[WC] LiAgTaNbO6 (space group R3): mixing energy relative to Li2TaNbO6 and Ag2TaNbO6 in the R3 structure = 19.00 meV per atom
[HSE] α-germanium monoselenide, atomically thin sheet, 3 layers thick: conduction band minimum below the vacuum level = 3.42 eV; vs measured: GeSe (Pnma): electron affinity 4.27 eV (ionisation energy less the band gap)
[GGA-PBEsol] InGaS2, atomically thin sheet (remark: doubtful: it includes the strain energy of another functional's geometry): mixing enthalpy ΔH_mix with respect to InS and GaS in the same 2D structure = 6.725 meV per atom
[AM05] MnNiP (space group #189) (remark: doubtful: the average over energy may be far from the value at the Fermi level itself, and can even change the other way): spin polarisation of the electronic states near the Fermi level = -46.82 %
[r²SCAN] YScInN3 (space group I4mm), neutral Sc vacancy, 30-atom cell: average outward relaxation of the first-neighbor shell around the defect = 0.237 Å, maximum change in position of a host atom = 0.374 Å
[PET-MAD-S 1.6 (machine-learned potential)] WTe2CrO12 (space group #25) (remark: doubtful: the cell and its end members may not have kept one structure): mixing energy relative to W3CrO12 and Te3CrO12 in the Pmm2 structure = -21.31 meV per atom
[HSE06@PBE] BiSbI6 (space group #149), atomically thin sheet, 1 layer thick: ionization potential = 6.63 eV
[r²SCAN] AlGa3Sb4 (space group #215), Ge on the Ga site, 1/12 substitution (remark: doubtful): energy of substitution = 1.32 eV
[GGA-PBE] fluorite-type lutetium dihydride(110) surface, 7.0 Å thick layer (remark: doubtful: it includes the strain energy of another functional's geometry): surface energy γ = 1.24 J/m2
[GGA-PBEsol] epsilon-Ag3Sn(100) surface (space group #59), 7.2 Å thick layer: mean nearest-neighbour (NN) spacing = 2.911 Å, height difference between the highest and lowest nuclei in the film = 5.010 Å, minimum nearest-neighbour distance = 2.859 Å
[GFN1-xTB (tight binding)] boron nitride, atomically thin sheet: theoretical largest energy gap near the Fermi level = 4.208 eV, theoretical HOMO-LUMO gap = 4.208 eV
[DFT-LDA] Ru3Ti2Al (space group #164): DOS within ~0.4 eV of EF = 0.455 states/eV per atom